{"formula": "orthorhombic Sb2Se3", "sg": "Pnma, no. 62", "case": "2D sheet, 1 layer", "observed": "bulk Sb2Se3 (Pnma): smallest direct gap 1.22 eV", "xc": "HSE06@PBE", "theoretical lowest direct band-gap energy E_dir [eV]": 1.380}
{"formula": "L10 NiFe", "sg": "P4/mmm", "case": "(110) surface, 5.2 Å film", "xc": "RPBE", "remark": "doubtful: it includes the strain energy of another functional's geometry", "γ_surf [J/m^2]": 2.04}
{"formula": "zincblende Si0.5Ge0.5", "case": "Si-site Ga (Ga_Si), 3.7% Ga", "xc": "PBEsol", "unit-cell edge length a [Å]": 5.562, "average nearest-neighbor distance at the 4-coordinate dopant site [Å]": 2.425, "volume change per atom [%]": 0.264}
{"formula": "ZrTiSn2Se8", "sg": "P2/m", "case": "sheet, 2 layers", "xc": "WC+SOC", "theoretical VBM–CBM gap [eV]": 0.00}
{"formula": "monoclinic VCr2Se2Te4", "sg": "C2/m, no. 12", "case": "2D sheet, 1 layer", "xc": "LDA", "magnetic moment [μB per atom]": 0.00}
{"formula": "low quartz (SiO2)", "case": "O-site N (N_O), 5.56% N", "xc": "PBEsol", "total spin magnetic moment of the cell [μ_B]": 1}
{"formula": "monoclinic Ir2SbAsS2(001)", "sg": "P21, no. 4", "case": "17.7 Å film", "xc": "PBEsol", "electron affinity [eV]": 4.58}
{"formula": "rhombohedral KRbSn2O3", "sg": "R-3m, no. 166", "xc": "r2SCAN", "enthalpy of formation [eV/atom]": -1.62}
{"formula": "fcc Ba(111)", "case": "7.1 Å film", "xc": "PBEsol", "electronic DOS in a window of about ±0.2 eV centered on the Fermi energy [states/eV per atom]": 1.987}
{"formula": "chalcopyrite MgSiAs2(110)", "case": "4.2 Å film", "xc": "SevenNet-l3i5+D3(BJ) (machine-learned potential)", "γ_surf [J/m^2]": 0.76}
{"formula": "B1 ZnO(110)", "case": "9.1 Å film", "observed": "ZnO (wurtzite, P63mc): electron affinity 4.35 eV", "xc": "PBEsol", "electron affinity [eV]": 5.18}
{"formula": "HgZnSnSe2S2", "sg": "C2", "xc": "PBEsol", "enthalpy of formation [eV/atom]": -0.41}
{"formula": "orthorhombic CoPtSi2(100)", "sg": "Pmn21, no. 31", "case": "8.6 Å film", "xc": "r2SCAN", "electronic DOS in a window of about ±0.2 eV centered on the Fermi energy [states/eV per atom]": 0.473}
{"formula": "hexagonal CdZn2Te3", "sg": "P63mc, no. 186", "case": "Zn-site Cu (Cu_Zn) (site 1 of 2), 1 in 12", "xc": "PBEsol", "energy of substitution [eV]": 1.11}
{"formula": "monoclinic BiSb3Se4Te2", "sg": "Pm, no. 6", "case": "2D sheet, 1 layer", "xc": "PBE+D3(BJ)", "electron affinity [eV]": 4.62}
{"formula": "hexagonal PtCu(11-20)", "sg": "P-6m2, no. 187", "case": "6.8 Å film", "xc": "PBE", "work function [eV]": 4.75}
{"formula": "hexagonal TiNb4AlC2(11-20)", "sg": "P-6m2, no. 187", "case": "6.1 Å film", "xc": "PBEsol", "work function [eV]": 3.53}
{"formula": "rhombohedral In2AlGaO6", "sg": "R3, no. 146", "xc": "r2SCAN+D3(BJ)", "energy of mixing ΔE_mix (reference states: InGaO3 and InAlO3, both in space group R32) [meV atom⁻¹]": -1.221}
{"formula": "orthorhombic PdSe2(100)", "case": "9.5 Å film", "xc": "PBEsol", "electronic DOS in a window of about ±0.2 eV centered on the Fermi energy [states/eV per atom]": 0.428}
{"formula": "orthorhombic PtGe2", "sg": "Pnnm, no. 58", "observed": "volume 17.39 Å³/atom (diffraction)", "xc": "SevenNet-l3i5 (machine-learned potential)", "mean atomic volume [A^3/atom]": 18.3}
{"formula": "B20 CrSi(001)", "case": "4.6 Å film", "xc": "PBE", "electronic DOS in a window of about ±0.2 eV centered on the Fermi energy [states/eV per atom]": 0.633, "largest local spin magnetic moment μ_spin [μ_B]": 0.000}
{"formula": "tetragonal SnPbSeTe(100)", "sg": "P4/nmm, no. 129", "case": "8.8 Å film", "xc": "LDA", "γ_surf [J/m^2]": 0.44}
{"formula": "ε-FeSi", "sg": "P213, no. 198", "case": "Fe-site Co (Co_Fe), 1 in 16", "xc": "r2SCAN", "remark": "doubtful: the cells may be in different spin or electronic states, so their differences needn't come from the stated change", "unit-cell edge length a [Å]": 4.433, "average nearest-neighbor distance at the 13-coordinate dopant site [Å]": 2.533, "volume change per atom [%]": 1.950}
{"formula": "triclinic Hf2S2TeSe", "sg": "P-1, no. 2", "xc": "PBE+D3(BJ)", "remark": "doubtful: it relaxed to a cell whose proportions differ from the given one's by over 8%", "mean atomic volume [A^3/atom]": 24.4}
{"formula": "Ba2IrO4", "sg": "I4/mmm", "case": "(001) surface, 19.6 Å film", "xc": "LDA", "mean nearest-neighbour distance [Å]": 2.177, "vertical distance between the film's topmost and bottommost nuclei [Å]": 17.08, "shortest interatomic distance [Å]": 1.973}
{"formula": "hexagonal LaYCl6", "sg": "P-6, no. 174", "case": "neutral Li interstitial (Li_i), 24-atom cell, from the pure elements", "xc": "MACE-MPA-0+D3(BJ) (machine-learned potential)", "defect formation enthalpy ΔH_f [eV]": -1.55}
{"formula": "rhombohedral LaY(11-20)", "sg": "R3m, no. 160", "case": "7.4 Å film", "xc": "rev-vdW-DF2", "remark": "doubtful: it includes the strain energy of another functional's geometry", "γ_surf [J/m^2]": 1.03}
{"formula": "W4S3O5", "sg": "Cm", "xc": "r2SCAN+rVV10", "mean atomic volume [A^3/atom]": 14.7}
{"formula": "trigonal GaAl2PAs2", "sg": "P3m1, no. 156", "case": "neutral As monovacancy (V_As) (next to 4 Al), 24-atom cell", "xc": "PBEsol", "remark": "doubtful: the moment doesn't fit the electron count, so bands are partly filled on this k-mesh", "theoretical energy separation between the highest filled and lowest empty states [eV]": 0.000}
{"formula": "orthorhombic HfGeO4(100)", "sg": "Cmmm, no. 65", "case": "13.2 Å film", "xc": "PBE", "γ_surf [J/m^2]": 0.77}
{"formula": "hexagonal ordered Ta0.5Nb0.5C", "sg": "P-6m2, no. 187", "xc": "PBEsol", "unit-cell edge length a [Å]": 3.026, "lattice constant c [Å]": 5.712, "density ρ [g/cm^3]": 10.92, "mean nearest-neighbour distance [Å]": 2.254, "shortest interatomic distance [Å]": 2.252}
{"formula": "molybdenite (MoS2)", "sg": "P63/mmc, no. 194", "case": "neutral Mo monovacancy (V_Mo), 24-atom cell, S-rich", "xc": "PET-OMat-S (machine-learned potential)", "remark": "doubtful: it includes the strain energy of another functional's geometry", "defect formation enthalpy ΔH_f [eV]": 3.78}